{"compound": "Al2AsSb", "space_group": "Pmm2", "method": "LDA", "CBM effective mass [m₀]": 0.14}
{"compound": "Cd3SSeTe", "space_group": "P3m1", "method": "Stillinger-Weber (force field)", "remark": "without LO-TO splitting", "highest phonon wavenumber at q = 0 (without LO–TO splitting) [cm^-1]": 350}
{"compound": "NbTiN2", "space_group": "P4/mmm", "method": "LDA", "remark": "doubtful: it includes the strain energy of another functional's geometry", "relative energy vs. the Pmm2 polymorph [meV/atom]": -110.7}
{"compound": "Ga6N3P2As", "space_group": "P3m1", "method": "r2SCAN", "formation energy from the elements [eV atom⁻¹]": -0.28}
{"compound": "Ni3Pd3FeMn", "space_group": "P2/m", "method": "PBEsol", "net magnetization [μB per atom]": 1.18}
{"compound": "ZrTi6PtSi8", "space_group": "Pm", "system": "+2.25% uniaxial strain along [001], other dimensions held", "method": "PBEsol", "mean density of states in a window of roughly ±0.4 eV centred on EF [states/eV per atom]": 0.526, "ΔE vs. the undeformed cell [meV/atom]": 3.975, "uniaxial normal stress (compression negative) [GPa]": 3.893}
{"compound": "AlScY6N8", "space_group": "C2/m", "system": "+0.5% biaxial strain in the (001) plane", "method": "PET-MAD-S 1.6+D3(BJ) (machine-learned potential)", "V/N [Å³ per atom]": 13.5}
{"compound": "In4PSb3", "space_group": "Pmm2", "method": "LDA", "formation energy from the elements [eV atom⁻¹]": -0.11}
{"compound": "Cd8S7Se", "space_group": "P3m1", "method": "PET-OMAD-S (machine-learned potential)", "formation energy from the elements [eV atom⁻¹]": -0.62}
{"compound": "AlGaInP3", "space_group": "Imm2", "method": "GFN1-xTB (tight binding)", "isotropic shear modulus μ (Hill approximation) [GPa]": 33.39, "Hill Young's modulus EH [GPa]": 86.73, "Poisson's ratio (Voigt–Reuss–Hill average)": 0.299, "empirical Vickers hardness estimate [GPa]": 5.042, "polycrystalline longitudinal sound velocity [km s⁻¹]": 5.654, "transverse elastic wave velocity in the polycrystal [km s⁻¹]": 3.028}
{"compound": "AgAu", "space_group": "P-6m2", "method": "PBE", "density [g/cc]": 14.18, "mean nearest-neighbour (NN) spacing [Å]": 2.913, "unit cell dimension a [Å]": 2.913, "unit cell dimension c [Å]": 4.856, "minimum Au–neighbor distance d_min [Å]": 2.913}
{"compound": "HfZrO4", "space_group": "Cmmm", "method": "r2SCAN+D3(BJ)-ATM", "formation energy from the elements [eV atom⁻¹]": -3.75}
{"compound": "Ga5P4As", "space_group": "Imm2", "system": "on the lattice of Al5P4As", "method": "optB88-vdW", "calculated bandgap [eV]": 1.10, "expt.": "unstrained Ga5P4As (alloy, F-43m): band gap 2.2 eV (300 K)"}
{"compound": "NbTaSc2O8", "space_group": "P2", "system": "+4.5% shear strain between [010] and [100]", "method": "HSE06", "calculated bandgap [eV]": 5.28}
{"compound": "CaSrO4", "space_group": "I422", "system": "+1.5% uniaxial strain along [001]", "method": "PBEsol", "unit cell dimension a [Å]": 4.841, "unit cell dimension c [Å]": 6.401, "density [g/cc]": 4.243, "mean nearest-neighbour (NN) spacing [Å]": 1.837, "shortest O nearest-neighbour distance [Å]": 1.488, "longest O bond length in the first coordination shell [Å]": 1.488}
{"compound": "AlGaIn2As4", "space_group": "Pm", "system": "+1% biaxial strain in the (001) plane", "method": "PBE", "ΔE vs. the undeformed cell [meV/atom]": 1.627, "average in-plane stress (σxx + σyy)/2 (tensile > 0) [GPa]": 1.090}
{"compound": "MnO", "space_group": "C2/m", "method": "PBE", "net magnetization [μB per atom]": 1.80}
{"compound": "WTa", "space_group": "Cmmm", "system": "+2.4% biaxial strain in the (001) plane", "method": "EAM (force field)", "remark": "without LO-TO splitting", "highest phonon wavenumber at q = 0 (without LO–TO splitting) [cm^-1]": 199}
{"compound": "rutile SnO2", "space_group": "P42/mnm", "system": "+1% biaxial strain in the (110) plane", "method": "SevenNet-0 (machine-learned potential)", "remark": "without LO-TO splitting", "highest phonon wavenumber at q = 0 (without LO–TO splitting) [cm^-1]": 681, "expt.": "unstrained SnO2 (rutile, P42/mnm): highest zone-centre phonon 776 cm⁻¹ (B2g Raman)"}
{"compound": "Pd4Se3S5", "space_group": "R3", "system": "+0.8% biaxial strain in the (0001) plane", "method": "r2SCAN", "unit cell dimension a [Å]": 8.644, "unit cell dimension c [Å]": 10.34, "density [g/cc]": 6.126, "mean nearest-neighbour (NN) spacing [Å]": 2.277, "shortest Se nearest-neighbour distance [Å]": 2.218, "longest Se bond length in the first coordination shell [Å]": 2.218}
{"compound": "V2MnCoSb2", "space_group": "R3m", "method": "PBE", "unit cell dimension a [Å]": 4.136, "unit cell dimension c [Å]": 19.93, "density [g/cc]": 7.747, "mean nearest-neighbour (NN) spacing [Å]": 2.471}
{"compound": "Sr2PtTeO6", "space_group": "I4/m", "system": "at 6 GPa", "method": "PBE", "V/N [Å³ per atom]": 13.4}
{"compound": "Ga2CaAs2", "space_group": "R-3m", "system": "-2% uniaxial strain along [11-20]", "method": "PET-OMAD-S (machine-learned potential)", "remark": "without LO-TO splitting", "highest phonon wavenumber at q = 0 (without LO–TO splitting) [cm^-1]": 273}
{"compound": "HgYCsSe3", "space_group": "Cmcm", "system": "+2% biaxial strain in the (001) plane", "method": "HSE06@PBE", "calculated minimum direct energy gap [eV]": 2.275, "expt.": "unstrained HgYCsSe3 (Cmcm): band gap 2.54 eV (single crystal, (001) face, single-crystal optical absorption)"}
{"compound": "Al3Ti", "space_group": "I4/mmm", "system": "on the lattice of VAl3", "method": "PBEsol", "mean density of states in a window of roughly ±0.2 eV centred on EF [states/eV per atom]": 0.426, "average Fermi velocity [10⁵ m/s]": 4.583}
{"compound": "TiSiC2", "space_group": "P3m1", "method": "HSE06+D3(BJ)", "calculated bandgap [eV]": 1.91}
{"compound": "MgCdMn2O4", "space_group": "Pm", "method": "PBEsol", "net magnetization [μB per atom]": 1.24}
{"compound": "R-phase FeBiO3", "system": "+3.6% biaxial strain in the (0001) plane", "method": "PBEsol", "remark": "doubtful", "ΔE vs. the undeformed cell [meV/atom]": 27.72}
{"compound": "HfZr2Zn", "space_group": "Fm-3m", "method": "PET-OMat-S (machine-learned potential)", "formation energy from the elements [eV atom⁻¹]": 0.04}
{"compound": "rhombohedral TiBaO3", "system": "+0.8% biaxial strain in the (10-10) plane", "method": "WC", "V/N [Å³ per atom]": 12.9, "expt.": "unstrained TiBaO3 (R3m): volume 12.83 Å³/atom (diffraction)"}
{"compound": "Al4N3Sb", "space_group": "P3m1", "system": "at 2 GPa", "method": "LDA", "calculated bandgap [eV]": 0.00}
{"compound": "thortveitite-type In2Ge2O7", "space_group": "C2/m", "system": "+2% uniaxial strain along [010]", "method": "PBEsol", "direction-averaged hole mass mh (harmonic mean) [m₀]": 1.301, "ΔE vs. the undeformed cell [meV/atom]": 1.286, "uniaxial normal stress (compression negative) [GPa]": 1.739}